Computed values

1. intermetallic V7Rh in Im-3m, Vac_V^0 defect (next to 2 Rh and 6 V), cell size N_atoms = 32: HSE06 hybrid DFT electronic density of states near the Fermi level (within about 0.4 eV) 0.820 states/eV per atom
2. Hf3Ge2 (hafnium germanide) in P4/mbm, Ti_Ge defect, sublattice concentration 1/12: r2SCAN meta-GGA ΔE_sub 2.71 eV
3. intermetallic CaMg6Cu6 in C2/m, V_Cu^0 defect (site 1 of 2), relative to the pure elements, supercell of 26 atoms: SG4 (remark: doubtful: it includes the strain energy of another functional's geometry) defect formation enthalpy ΔHf 1.02 eV
4. Ti2WC2 in R3m, Mo substituting for W, 25% Mo: r2SCAN meta-GGA lattice parameter a 3.035 Å, cell length c 21.81 Å, doped-site bond distance d_avg, averaged over the 3 nearest neighbours 2.116 Å, ΔV_atom/V_atom 0.101 %
5. CdHg3ZnSe5 (cadmium mercury zinc selenide) in Imm2, Bi_Se defect (site 4 of 5), sublattice concentration 1/15: r2SCAN meta-GGA lattice parameter a 4.284 Å, lattice parameter b 4.251 Å, cell length c 31.16 Å, doped-site bond distance d_avg, averaged over the 4 nearest neighbours 2.820 Å, ΔV_atom/V_atom 1.635 %
6. hexagonal Hg2NBr, Se_Br defect (6-fold site), sublattice concentration 1/8: r2SCAN meta-GGA calculated widest DOS gap near the Fermi level EF 0.421 eV, calculated energy separation between the highest filled and lowest empty states 0.421 eV
7. HfTa2WSi2 in Fmm2, Al substituting for Si, 1 in 12: HSE12s electronic density of states near the Fermi level (within about 0.4 eV) 0.461 states/eV per atom
8. intermetallic Zr2MoCu, (110) slab, ~7 Å thick, outermost Cu replaced by Zn: DFT-LDA work function Φ 4.03 eV
9. InVSe2 (indium vanadium selenide) in P-6m2, (11-20) facet, slab thickness = 8.2 Å: r2SCAN meta-GGA surface formation energy 0.80 J/m2
10. Zr2HfSiC4 in P3m1: HSE06 hybrid DFT calculated Eg 1.42 eV
11. CuCrO2 (copper chromium oxide) in Cmcm: MS1 largest local magnetic moment (spin contribution) 2.784 Bohr magnetons [measured: CuCrO2 (R-3m): ordered moment = 2.8 μB (single crystal, for Cr, 5 K, neutron diffraction)]
12. MnNa2SiO4 in Pc, V_O^0 defect (site 2 of 4), cell size N_atoms = 32: DFT (PBEsol) net spin magnetization integrated over the cell 20 Bohr magnetons, largest local magnetic moment (spin contribution) 4.034 Bohr magnetons
13. ordered Sn0.1875Si0.8125 in Cm, V_Si^0 defect (site 13 of 13), cell size N_atoms = 48: DFT (PBEsol) mean radial shift ⟨Δr⟩ of the defect's first neighbours (negative if inward) -0.398 Å, largest displacement magnitude among host-lattice atoms 0.925 Å
14. Co5Ge3 (cobalt germanide) in P63/mcm, (10-11) facet, slab thickness = 3.7 Å: HSE06 hybrid DFT (remark: doubtful: it includes the strain energy of another functional's geometry) surface formation energy 1.03 J/m2
15. Ta2PtAl3 in R-3m, neutral Pt-on-Ta antisite, 24-atom cell: HSE06 hybrid DFT electronic density of states near the Fermi level (within about 0.4 eV) 0.321 states/eV per atom
16. BaTiO3 (barium titanium oxide) in C2221: r2SCAN+D3(BJ)-ATM E_f -3.45 eV/atom [measured: BaTiO3 (P4mm): formation enthalpy = -394.8 kcal/mol]
17. Hf5ScRu4Ni2 in I4/mmm: MACE-MPA-0 (machine-learned potential) isotropic aggregate VS 2.329 km s⁻¹, Debye temperature (elastic) 303.8 K
18. FeAuSb4 (iron gold antimonide) in P21/c: DFT (PBEsol) Debye temperature (elastic) 236.4 K
19. BaLaPd2Ga2 in P-3m1: MACE-MPA-0 (machine-learned potential) modulus of rigidity (Hill average) 16.96 GPa, Hill Young's modulus EH 46.05 GPa, elastic constant C11 83.83 GPa, elastic constant C12 53.63 GPa, elastic constant C13 42.01 GPa, elastic constant C33 58.49 GPa
20. PtPd3Ni4Si8 in Pm: HSE06 hybrid DFT electronic density of states near the Fermi level (within about 0.4 eV) 0.204 states/eV per atom
21. hexagonal YH3O3 in P63/m: DFT-LDA calculated Eg^dir 3.886 eV
22. high-pressure delta-V2O5, N_O defect (site 1 of 3), 10% N-doped: HSE12 (remark: doubtful: the cells may differ in a second way, such as a distortion that only some of them made, so their differences needn't come from the stated change) calculated widest DOS gap near the Fermi level EF 1.470 eV, calculated energy separation between the highest filled and lowest empty states 1.470 eV [measured: undoped V2O5 (Pmmn): band gap = 2.23 eV]
23. ordered Hf0.75Zr0.25C in Pm-3m, V_Hf^0 defect, cell size N_atoms = 32: r2SCAN+SOC (remark: doubtful: the cell's symmetry or starting geometry may have kept it from a lower structure) electronic density of states near the Fermi level (within about 0.4 eV) 0.237 states/eV per atom
24. TiNi4 in I4/m: MEAM (force field) modulus of rigidity (Hill average) 84.96 GPa, Hill Young's modulus EH 216.3 GPa, elastic constant C11 290.8 GPa, elastic constant C12 78.26 GPa, elastic constant C13 113.7 GPa, elastic constant C33 236.1 GPa
25. Sr3PbTe4 (strontium lead telluride) in P4/mmm: DFT-LDA me* 0.16 m_e
26. intermetallic Mg4Au3Ga in P4/mmm, V_Ga^0 defect, relative to the pure elements, supercell of 32 atoms: r2SCAN meta-GGA (remark: doubtful) defect formation enthalpy ΔHf -0.08 eV
27. ordered GaSe0.5S0.5 in R3m, nanosheet, 2-layer: HSE06@PBE (remark: doubtful) electron affinity 3.33 eV
28. Nb2Al2SrBaO10 in C2: ωB97X calculated Eg 9.81 eV
29. intermetallic FePt6Cu in Fm-3m, Fe_Cu^0 defect, cell size N_atoms = 32: DFT (PBEsol) (remark: not the ground state; doubtful) net spin magnetization integrated over the cell 19.99 Bohr magnetons
30. PbTe2 (lead telluride) in Pa-3, (001) facet, slab thickness = 7.6 Å: r2SCAN meta-GGA average nearest-neighbour interatomic distance 2.834 Å, slab thickness between the outermost nuclei 5.152 Å, shortest interatomic contact 2.751 Å
31. U2Ni2In in P4/mbm, (100) surface, 3.7 Å film: BEEF-vdW magnetic moment per atom 0.93 μB per atom
32. intermetallic IrRh3Cu3 in P63/m: DFT (PBEsol) wavenumber of the lowest-lying optical phonon at the Brillouin zone centre (negative if imaginary) 112.0 cm^-1